Computed values

| Compound | Symmetry | Case | Functional | Remark | Result | lab value |
|---|---|---|---|---|---|---|
| rhombohedral Sn2GePb2 | R3m | - | PBE | - | electronic density of states near the Fermi level (within about 0.2 eV) 0.211 states/eV per atom | - |
| β-iron monoboride | - | - | vdW-DF-cx | - | electronic density of states near the Fermi level (within about 0.2 eV) 0.811 states/eV per atom; electron spin polarization in an energy window around E_F -75.59 %; maximum site-projected spin moment 1.190 μ_B | ordered moment = 1.1 μB (for Fe, 4 K, magnetisation) |
| ThRh3 | Pm-3m | - | r2SCAN | - | electronic density of states near the Fermi level (within about 0.2 eV) 0.835 states/eV per atom; ⟨v_F⟩ 4.617 10⁵ m/s; Hill shear modulus 78.59 GPa; Hill Young's modulus E_H 206.3 GPa; stiffness matrix element C11 276.0 GPa; stiffness matrix element C12 137.0 GPa | - |
| YMgGe | Cmcm | - | PBE | - | electronic density of states near the Fermi level (within about 0.2 eV) 0.559 states/eV per atom | - |
| PtNi2 | P-3m1 | - | PBEsol | - | electronic density of states near the Fermi level (within about 0.2 eV) 1.581 states/eV per atom; ⟨v_F⟩ 2.861 10⁵ m/s; electron spin polarization in an energy window around E_F -75.07 %; maximum site-projected spin moment 0.737 μ_B | - |
| alpha-LiBi | - | at 4 gigapascals | PBE | doubtful | electronic density of states near the Fermi level (within about 0.2 eV) 0.296 states/eV per atom | - |
| rhombohedral Ge2C3 | R3m | at the lattice parameters of Si2C3 | PBEsol | - | electronic density of states near the Fermi level (within about 0.2 eV) 0.167 states/eV per atom | - |
| orthorhombic MoAg | Cmmm | -1% axial strain in the [001] direction | PBE | - | electronic density of states near the Fermi level (within about 0.2 eV) 0.714 states/eV per atom; ⟨v_F⟩ 5.624 10⁵ m/s | - |
| monoclinic tellurium | C2/m | - | PBEsol | doubtful: the k-mesh, or the interpolation on it, may be too coarse | electronic density of states near the Fermi level (within about 0.2 eV) 0.399 states/eV per atom; ⟨v_F⟩ 8.428 10⁵ m/s | - |
| CSi3 | P3m1 | - | r2SCAN | - | electronic density of states near the Fermi level (within about 0.2 eV) 0.147 states/eV per atom | - |
| orthorhombic LaZn2 | Imma | at 4 gigapascals | PBE | - | electronic density of states near the Fermi level (within about 0.2 eV) 0.651 states/eV per atom | - |
| Ga3NPAs | Cm | -1% biaxial strain in the (001) plane | PBE | - | electronic density of states near the Fermi level (within about 0.2 eV) 0.019 states/eV per atom | - |